[DFT-r2SCAN] Mn2Ti in P63/mmc (remark: doubtful): cell volume per atom = 15.4 Å3/atom [experiment: volume = 13.38 Å³/atom (diffraction)]
[DFT-HSE06] Ti2NiMgO6 in R3, external pressure of 7.5 GPa: magnetic moment = 0.20 Bohr magnetons per atom
[DFT (LDA)] Zn4CdS5 in I-4m2: elastic Debye temperature θ_D = 329.4 K
[TPSS] SnSi7 in P3m1 (remark: doubtful: it includes the strain energy of another functional's geometry): formation enthalpy = 0.10 eV per atom
[optB86b-vdW] TlFe3Se3 in P63/m, moments aligned ferromagnetically (remark: doubtful: it includes the strain energy of another functional's geometry): formation enthalpy = -0.28 eV per atom
[MACE-MPA-0 (machine-learned potential)] Ir2Sb in Fm-3m: polycrystalline longitudinal sound velocity = 4.080 km/s, aggregate shear-wave velocity V_S = 1.900 km/s, elastic Debye temperature θ_D = 241.6 K
[PW91] TaVO5 in I4mm, on the lattice of TaNbO5 (remark: doubtful: the gap is so narrow that the bands may be crossed or inverted): theoretical band gap = 0.06 eV
[PET-OMAD-S (machine-learned potential)] cubic double perovskite barium yttrium tantalate: polycrystalline longitudinal sound velocity = 5.901 km/s, aggregate shear-wave velocity V_S = 3.334 km/s, elastic Debye temperature θ_D = 448.4 K
[PET-OMat-S (machine-learned potential)] AlCd2O4 in Fd-3m (remark: without LO-TO splitting): highest phonon wavenumber at q = 0 (without LO–TO splitting) = 620 cm⁻¹
[DFT-r2SCAN] KLaNb2O6 in P4/mmm (remark: doubtful: it includes the strain energy of another functional's geometry): formation enthalpy = -2.99 eV per atom
[DFT-PBEsol] Nb3Ta3C2N4 in Cm, external pressure of 2.5 GPa: electronic density of states near the Fermi level (within about 0.4 eV) = 0.332 states/eV per atom
[rSCAN] L12 Au3Ni (remark: doubtful: it includes the strain energy of another functional's geometry): formation enthalpy = 0.15 eV per atom
[DFT-PBEsol] Mn2S2Se, ultrathin sheet, same cell size and shape as Ti2S2Se (remark: doubtful): magnetic moment = 1.60 Bohr magnetons per atom
[revTPSS] WVS4 in Cmmm (remark: doubtful: it includes the strain energy of another functional's geometry): formation enthalpy = -0.54 eV per atom
[DFT (LDA)] Mo2WTaSe8 in Cm, uniaxial [010] strain of +2.25%: cell volume per atom = 20.1 Å3/atom
[rSCAN] AlB2-type zirconium boride in P6/mmm, under biaxial strain of -1.2% in the (0001) plane: electronic density of states near the Fermi level (within about 0.2 eV) = 0.096 states/eV per atom, energy difference ΔE with respect to the unstrained lattice = 5.360 meV atom⁻¹, average in-plane stress (tensile positive) = -7.055 GPa